First-principles data

CrB-type PtZr, (1 1 1) face / r2SCAN meta-GGA / E_surf 1.63 J/m^2
AgCd2AlTe4 (space group I-42m), Fe on Al's site / the study of a defect (r²SCAN+rVV10, against HSE06's band edges) / defect formation energy at mid-gap under the most favorable growth conditions 0.48 eV
LaNi2Al3 (space group P6/mmm) / r2SCAN meta-GGA / surface energy for the energetically favored orientation and termination 0.82 J/m^2 / work function Φ for the most stable facet and termination 3.34 eV
cubic TiAs (space group Fm-3m) / r2SCAN meta-GGA / highest magnetic moment on any atom 0.39 Bohr magnetons / saturation magnetization 0.00 T / Fermi-level spin polarization magnitude 0.00 % / E(lowest non-FM order) − E(FM) -7.5 meV per magnetic atom
CaRhSn2 (space group Cmcm), neutral Sn vacancy / r2SCAN meta-GGA / vacancy-induced change in total magnetic moment 0.00 Bohr magnetons
2H-WSe2 / optB88-vdW / density 8.93 g/cm3 / energy relative to competing phases -544 meV per atom; vs measured: density = 9 g/cm³ (hexagonal)
pyrite-type CdS2 / r²SCAN+rVV10 / E_f -0.50 eV per atom
monoclinic Mo2ScO6 (space group P21) / r²SCAN+U / highest magnetic moment on any atom 1.05 Bohr magnetons / saturation magnetization 0.00 T
orthorhombic Al3Ni2Ba (space group Cmcm) / r2SCAN meta-GGA / density 5.16 g/cm3 / energy relative to competing phases 42 meV per atom / energy of cohesion 4.18 eV per atom / electronic density of states at the Fermi level N(E_F) 0.45 per eV per atom
trigonal Sr3Ga3Ge2NbO14 (space group P321) / an estimate of Ce³⁺'s light (r²SCAN+U ΔSCF and a learned potential's force constants, scaled to measurement) / estimated E_em (Ce³⁺, 5d→4f) 3.19 eV
trigonal Zr2Sc6N (space group P-3m1) / r2SCAN meta-GGA / density 3.97 g/cm3 / energy relative to competing phases 88 meV per atom / energy of cohesion 4.89 eV per atom / electronic density of states at the Fermi level N(E_F) 0.80 per eV per atom
orthorhombic Cr2BaO4 (space group Pmmn) / HSE06 hybrid DFT / volume 13.4 A^3/atom; vs measured: volume = 13.37 Å³/atom (diffraction)